First-principles data

H2CdO2 (P-3m1) by r²SCAN+D3(BJ) → hole effective mass (harmonic mean over directions) 1.144 mₑ
C15 TaV2 (Fd-3m), +3% biaxial strain in the (001) plane, other dimensions held by PBEsol (remark: doubtful) → phonon-limited basal-plane resistivity at 300 K 111.2 μΩ cm, phonon-limited electrical resistivity ρc at 300 K 97.07 μΩ cm, λep 1.004, mean free path of electrons at 300 K 1.491 nm
α-alane (AlH₃), at 20 GPa by LDA (VWN) → me* 0.33 mₑ
RuRhAgTi (F4̄3m, no. 216) by PBEsol → N(E) within ~0.2 eV of EF 1.317 states/eV per atom, mean magnitude of the group velocity on the Fermi surface 2.260 10⁵ m/s, GH 35.60 GPa, Young's modulus (Voigt–Reuss–Hill average) 101.1 GPa, C11 221.6 GPa, C12 205.8 GPa
NbFeSb (F4̄3m, no. 216), at 6 GPa by HSE06 → calculated bandgap energy 1.23 eV; vs experiment: NbFeSb (F-43m) at ambient pressure: band gap = 0.51 eV (at an unstated temperature, from high-temperature transport measurements)
vacancy-ordered double perovskite Rb₂SnCl₆ (Fm3̄m, no. 225), at 2 GPa by PBEsol → calculated direct gap Eg,dir 2.231 eV; vs experiment: Rb2SnCl6 (Fm-3m) at ambient pressure: optical gap = 4.42 eV (powder, diffuse reflectance)
B2 RuGa by PBEsol → theoretical density 10.61 g/cc, average nearest-neighbor distance ⟨dNN⟩ 2.589 Å, a 2.990 Å, average distance from the Ga site to its 8 nearest neighbors 2.589 Å; vs experiment: a = 3.01 Å (diffraction)
body-centered cubic Rb, +0.8% biaxial strain in the (001) plane by PBE+SOC → N(E) within ~0.2 eV of EF 0.758 states/eV per atom, mean magnitude of the group velocity on the Fermi surface 8.128 10⁵ m/s, intraband plasma frequency ωp (isotropic average) 4.330 eV, ħω_p,ab 4.330 eV, ωp ∥ c 4.329 eV, direction-averaged resistivity scaling figure of merit (ρ0λ) 22.42 10⁻¹⁶ Ω m²; vs experiment: unstrained Rb (Im-3m): plasma energy = 3.65 eV (from optical plasma edge, core polarisation neglected)
L12 PdCu₃ (Pm3̄m, no. 221), +1.6% biaxial strain in the (001) plane, other dimensions held by MEAM (force field) (remark: without LO-TO splitting) → highest optical phonon frequency at Γ 195 1/cm
antifluorite K2Se (Fm-3m) by PBEsol (remark: without LO-TO splitting) → highest optical phonon frequency at Γ 122 1/cm
cubic BAs by PBE → GH 125.0 GPa, Young's modulus (Voigt–Reuss–Hill average) 285.0 GPa, C11 266.7 GPa, C12 64.57 GPa, C44 144.1 GPa, max. Γ phonon freq. (computed cell) 713.4 1/cm; vs experiment: shear modulus = 128 GPa (zincblende, single crystal, averaged), Young's modulus = 388 GPa (cubic, single crystal), C11 = 285 GPa (zinc blende, single crystal, surface acoustic waves and picosecond ultrasonics), C12 = 79.5 GPa (zinc blende, single crystal, from C11 and literature bulk modulus), C44 = 173 GPa (single crystal, 295 K, picosecond interferometry)
ZnCdO2 (P4/mmm) by PBEsol → incompressibility 161 GPa